Calculated properties

DFT (r2SCAN) predicts that Ca7GeN6 (space group Pbcn) has an optical permittivity ε_opt of 5.57, a vibrational part of the static dielectric constant of 13.2, a RI of 2.36, a birefringence δ of 0.020, a reflectance in the transparent region below the gap of 0.164 and an electronic polarizability of 31.4 Å³ per formula unit.
r2SCAN+U+rVV10 and HSE06 predicts that Fe3Sb2O4Br4 (space group Cmce) (remark: has imaginary modes) has an optical permittivity ε_opt of 4.04, a vibrational part of the static dielectric constant of 14.2, a RI of 2.01, a birefringence δ of 0.164, a reflectance in the transparent region below the gap of 0.113 and an electronic polarizability of 33.9 Å³ per formula unit.
r2SCAN and HSE06 gives Gd2Ti2O7 (space group C2/m) an optical permittivity ε_opt of 3.67, a vibrational part of the static dielectric constant of 10.2, a RI of 1.92, a birefringence δ of 0.049, a reflectance in the transparent region below the gap of 0.099 and an electronic polarizability of 18.8 Å³ per formula unit. Measurements on Gd2Ti2O7 (Fd-3m) find a refractive index of 2.34 (film, approximate).
hybrid DFT (HSE06) predicts that Ba3Sc2WO9 (space group P-3m1) has an optical permittivity ε_opt of 4.29, a RI of 2.07, a birefringence δ of 0.012, a reflectance in the transparent region below the gap of 0.122 and an electronic polarizability of 26.2 Å³ per formula unit.
hybrid DFT (HSE06) gives Y2VO4(AsO4) (space group I-4m2) an optical permittivity ε_opt of 3.49, a RI of 1.87, a birefringence δ of 0.152, a reflectance in the transparent region below the gap of 0.091 and an electronic polarizability of 17.1 Å³ per formula unit.
r2SCAN and r2SCAN+rVV10 gives ZnGeSe2 (space group P3m1) an optical permittivity ε_opt of 10.6, a vibrational part of the static dielectric constant of 13.0, a RI of 3.26, a birefringence δ of 0.239, a reflectance in the transparent region below the gap of 0.281 and an electronic polarizability of 16.8 Å³ per formula unit.
hybrid DFT (HSE06) gives Sr2LaF7 (space group P3m1) an optical permittivity ε_opt of 2.33, a RI of 1.53, a birefringence δ of 0.018, a reflectance in the transparent region below the gap of 0.044 and an electronic polarizability of 10.9 Å³ per formula unit.
hybrid DFT (HSE06) gives AgMg2InTe4 (space group I-42m) an optical permittivity ε_opt of 6.38, a RI of 2.53, a birefringence δ of 0.026, a reflectance in the transparent region below the gap of 0.187 and an electronic polarizability of 41.0 Å³ per formula unit.
hybrid DFT (HSE06) predicts that Sr5Se4S (space group I4/mmm) has an optical permittivity ε_opt of 4.57, a RI of 2.14, a birefringence δ of 0.002, a reflectance in the transparent region below the gap of 0.132 and an electronic polarizability of 38.6 Å³ per formula unit.
hybrid DFT (HSE06) gives LaCuMgTe3 (space group P21/m) an optical permittivity ε_opt of 8.83, a RI of 2.97, a birefringence δ of 0.243, a reflectance in the transparent region below the gap of 0.246 and an electronic polarizability of 28.9 Å³ per formula unit.
DFT (r2SCAN) predicts that Ba4Zn3F14 (space group P-62m) has an optical permittivity ε_opt of 2.41, a vibrational part of the static dielectric constant of 8.47, a RI of 1.55, a birefringence δ of 0.002, a reflectance in the transparent region below the gap of 0.047 and an electronic polarizability of 24.7 Å³ per formula unit.
DFT (r2SCAN) gives GeAs2O7 (space group P-1) an optical permittivity ε_opt of 3.09, a vibrational part of the static dielectric constant of 4.06, a RI of 1.76, a birefringence δ of 0.049, a reflectance in the transparent region below the gap of 0.075 and an electronic polarizability of 12.7 Å³ per formula unit.
hybrid DFT (HSE06) gives Cr2ZrO8 (space group P-3m1) an optical permittivity ε_opt of 4.15, a RI of 2.04, a birefringence δ of 0.225, a reflectance in the transparent region below the gap of 0.117 and an electronic polarizability of 18.4 Å³ per formula unit.
DFT (r2SCAN) predicts that spinel Er2CdS4 has an optical permittivity ε_opt of 5.56, a vibrational part of the static dielectric constant of 7.50, a RI of 2.36, a birefringence δ of 0.000, a reflectance in the transparent region below the gap of 0.164 and an electronic polarizability of 25.0 Å³ per formula unit.
hybrid DFT (HSE06) gives Mg2C3 (space group Pnnm) an optical permittivity ε_opt of 5.09, a RI of 2.26, a birefringence δ of 0.719, a reflectance in the transparent region below the gap of 0.149 and an electronic polarizability of 8.62 Å³ per formula unit.
hybrid DFT (HSE06) predicts that Cd2SeS (space group I-42d) has an optical permittivity ε_opt of 5.62, a RI of 2.37, a birefringence δ of 0.003, a reflectance in the transparent region below the gap of 0.165 and an electronic polarizability of 15.4 Å³ per formula unit. Measurements on Cd2SeS (alloy, P63mc) find a refractive index of 2.35 (film, transmission).
hybrid DFT (HSE06) gives Na2SnO3 (space group C2/c) an optical permittivity ε_opt of 3.10, a RI of 1.76, a birefringence δ of 0.131, a reflectance in the transparent region below the gap of 0.076 and an electronic polarizability of 7.09 Å³ per formula unit.
hybrid DFT (HSE06) gives LiSrSb (space group Pnma) an optical permittivity ε_opt of 8.55, a RI of 2.92, a birefringence δ of 0.045, a reflectance in the transparent region below the gap of 0.241 and an electronic polarizability of 13.9 Å³ per formula unit.
DFT (r2SCAN) predicts that K2TiF6 (space group P-3m1) has an optical permittivity ε_opt of 2.24, a vibrational part of the static dielectric constant of 5.55, a RI of 1.50, a birefringence δ of 0.017, a reflectance in the transparent region below the gap of 0.040 and an electronic polarizability of 9.06 Å³ per formula unit. As measured, K2TiF6 (P-3m1) has a refractive index of 1.475 (at 589 nm).
DFT (r2SCAN) gives La2Mo3O12 (space group P-421m) an optical permittivity ε_opt of 3.17, a vibrational part of the static dielectric constant of 5.86, a RI of 1.78, a birefringence δ of 0.048, a reflectance in the transparent region below the gap of 0.079 and an electronic polarizability of 32.4 Å³ per formula unit.
hybrid DFT (HSE06) gives MgCr2O6 (space group Amm2) an optical permittivity ε_opt of 3.28, a RI of 1.81, a birefringence δ of 0.463, a reflectance in the transparent region below the gap of 0.083 and an electronic polarizability of 13.5 Å³ per formula unit.
DFT (r2SCAN) predicts that HfZrO4 (space group P4/nbm) (remark: has imaginary modes) has an optical permittivity ε_opt of 4.96, a RI of 2.23, a birefringence δ of 0.047, a reflectance in the transparent region below the gap of 0.145, an electronic polarizability of 9.01 Å³ per formula unit and a highest polar LO phonon frequency of 722 cm^-1.
hybrid DFT (HSE06) gives MgCdGe2P4 (space group I-4) an optical permittivity ε_opt of 8.85, a RI of 2.97, a birefringence δ of 0.037, a reflectance in the transparent region below the gap of 0.247 and an electronic polarizability of 30.7 Å³ per formula unit.
hybrid DFT (HSE06) predicts that Sm3Si6N11 (space group P4bm) has an optical permittivity ε_opt of 4.77, a RI of 2.18, a birefringence δ of 0.056, a reflectance in the transparent region below the gap of 0.138 and an electronic polarizability of 32.3 Å³ per formula unit.
hybrid DFT (HSE06) predicts that Cr2Se3S (space group P3m1) has an optical permittivity ε_opt of 27.5, a RI of 5.24, a birefringence δ of 3.408, a reflectance in the transparent region below the gap of 0.462 and an electronic polarizability of 25.1 Å³ per formula unit.
hybrid DFT (HSE06) gives Ag2GaSbSe4 (space group I-4) an optical permittivity ε_opt of 8.43, a RI of 2.90, a birefringence δ of 0.065, a reflectance in the transparent region below the gap of 0.238 and an electronic polarizability of 37.3 Å³ per formula unit.
hybrid DFT (HSE06) predicts that breyite (CaSiO3) (space group P-1) has an optical permittivity ε_opt of 2.71, a RI of 1.65, a birefringence δ of 0.032, a reflectance in the transparent region below the gap of 0.060 and an electronic polarizability of 5.44 Å³ per formula unit. In the lab, CaSiO3 (P-1) shows a refractive index of 1.61 (wollastonite, at 589 nm, anisotropic crystal) and a size of the birefringence of 0.014 (wollastonite, at 589 nm, gamma minus alpha).
DFT (r2SCAN) predicts that MgTiIrGa (space group F-43m) has an optical permittivity ε_opt of 19.4, a vibrational part of the static dielectric constant of 16.2, a RI of 4.40, a birefringence δ of 0.000, a reflectance in the transparent region below the gap of 0.397 and an electronic polarizability of 12.2 Å³ per formula unit.
hybrid DFT (HSE06) gives tetragonal Rb2TeI6 (space group P4/mnc) an optical permittivity ε_opt of 5.16, a RI of 2.27, a birefringence δ of 0.085, a reflectance in the transparent region below the gap of 0.151 and an electronic polarizability of 53.2 Å³ per formula unit.
hybrid DFT (HSE06) predicts that CsHoS2 (space group R-3m) has an optical permittivity ε_opt of 4.53, a RI of 2.13, a birefringence δ of 0.108, a reflectance in the transparent region below the gap of 0.130 and an electronic polarizability of 14.6 Å³ per formula unit.
hybrid DFT (HSE06) predicts that V2Te2O7F2 (space group P-1) has an optical permittivity ε_opt of 4.10, a RI of 2.02, a birefringence δ of 0.243, a reflectance in the transparent region below the gap of 0.115 and an electronic polarizability of 20.1 Å³ per formula unit.
hybrid DFT (HSE06) gives SrMg3SnN4 (space group Cm) an optical permittivity ε_opt of 5.33, a RI of 2.31, a birefringence δ of 0.023, a reflectance in the transparent region below the gap of 0.156 and an electronic polarizability of 17.9 Å³ per formula unit.